Crystal; Space group; experimental value; Theory; Remark; Result
CrRh2Zn; Fm-3m; -; r2SCAN; metallic, and in good metals electrons carry most of the heat; "K/G 2.26; longitudinal sound velocity vL 5.64 km s⁻¹; vt 2.97 km s⁻¹; vm 3.32 km s⁻¹; Debye temp. 417 K; amorphous limit of the lattice thermal conductivity 1.1 W m-1 K-1"
Ta₂Ru₃Ge; P4/mmm; -; r2SCAN; -; D(EF) with spin-orbit interaction 0.63 per eV per atom
Sr₂YFeO₅; Cmc2₁; -; r²SCAN+U; -; magnetization M 0.00 Bohr magnetons per atom
NbAsO₄; Pnna; -; r2SCAN; -; "size of the As NMR quadrupolar coupling CQ 205 MHz; frequency of the uppermost As NQR line 113 MHz"
Ca₂AgIn₇; P4̄m2; -; r2SCAN; -; "unscreened Drude plasma frequency ħω_p 4.34 eV; minimum unscreened plasma energy over polarizations 2.21 eV; first (lowest) plasmon energy 11.13 eV; −ε′/ε″ (633 nm) 0.10; total solar absorptance of an opaque surface 36 %; visible light transmission (VLT) through a 10 nm film 15 %"
NaCuPO₄; P2₁/c; -; r2SCAN; -; bulk modulus K 88 GPa
Pd₄Cu₃Sn; P4/mmm; -; r2SCAN; -; "Im ε_inter at ħω = 0.5 eV 49; Im ε_inter at ħω = 0.75 eV 43; Im ε_inter at ħω = 1 eV 33; Im ε_inter at ħω = 1.25 eV 28; Im ε_inter at ħω = 1.5 eV 23; Im ε_inter at ħω = 2 eV 15"
ZrCuSi; Pnma; -; r2SCAN; -; cell volume per atom 15.4 Å^3/atom
C15H11N3O3; P-1; -; r²SCAN+rVV10; -; cell volume per atom 9.4 Å^3/atom
Ca₃Ga₄Ge₆; C2/m; -; r2SCAN; -; cell volume per atom 21.3 Å^3/atom
Rb3CaSn2Cl9; P-3m1; -; r²SCAN+rVV10; -; "shortest Ca–Cl bond length 2.67 Å; shortest Sn–Cl bond length 2.74 Å; shortest Rb–Cl bond length 3.75 Å"
CsTc(SO₄)₂; P3̄; -; r2SCAN; -; magnetization M 0.17 Bohr magnetons per atom
K₂Ca₂USe₆; C2/m; -; r²SCAN+rVV10; -; "average Bader charge of K 0.81 e; average Bader charge of Ca 1.49 e; average Bader charge of U 2.02 e; average Bader charge of Se -1.10 e"
Ba₃InSe₄Br; I4/mcm; -; r²SCAN+rVV10; -; computed minimum direct band gap 2.80 eV
Mg₅In₃; Cmmm; -; r2SCAN; -; "unscreened Drude plasma frequency ħω_p 7.51 eV; minimum unscreened plasma energy over polarizations 7.26 eV; first (lowest) plasmon energy 11.45 eV; −ε′/ε″ (633 nm) 1.5; total solar absorptance of an opaque surface 16 %; visible light transmission (VLT) through a 10 nm film 15 %"
Cu₅Si; Cmmm; -; r2SCAN; -; cell volume per atom 11.6 Å^3/atom
La3Y2; R-3m; -; r2SCAN; -; "unscreened Drude plasma frequency ħω_p 3.03 eV; minimum unscreened plasma energy over polarizations 2.80 eV; first (lowest) plasmon energy 10.64 eV; −ε′/ε″ (633 nm) 0.34; total solar absorptance of an opaque surface 37 %; visible light transmission (VLT) through a 10 nm film 20 %"
Pd₈Sb₂S; C2/m; -; r2SCAN; -; "reflectance at 450 nm 46 %; reflectance at 550 nm 48 %; reflectance at 633 nm 52 %; reflectance at 650 nm 53 %"
alpha-BaZn₂As₂; Pnma; BaZn2As2 (tetragonal ThCr2Si2-type (beta), I4/mmm): band gap = 0.23 eV (ceramic, four-probe dc conductivity); HSE06; -; "computed minimum direct band gap 0.78 eV; computed band-gap energy (incl. SOC) 0.72 eV"
NiPdGaAl; P4mm; -; r2SCAN; -; "average Bader charge of Ni -1.07 e; average Bader charge of Pd -1.16 e; average Bader charge of Ga 0.37 e; average Bader charge of Al 1.86 e"
Hf₂TiS₄; C2/m; -; r2SCAN; -; computed band-gap energy (incl. SOC) 0.00 eV
TaSi₂; I4/mmm; -; r2SCAN; -; "zz component of the Ta electric-field-gradient tensor in its principal axis system -3.68 ×10²¹ V/m²; ηQ(Ta) 0.00; size of the Ta NMR quadrupolar coupling CQ 282 MHz; frequency of the uppermost Ta NQR line 60.5 MHz; zz component of the Si electric-field-gradient tensor in its principal axis system -0.47 ×10²¹ V/m²; ηQ(Si) 0.00"
LiMoSiO₄; Cmcm; -; r²SCAN+U; -; enthalpy of formation -2.57 eV per atom
KNa₂ZnF₆; P2₁/c; -; r2SCAN; -; "shortest Zn–F bond length 1.84 Å; shortest Na–F bond length 2.25 Å; shortest K–F bond length 2.46 Å"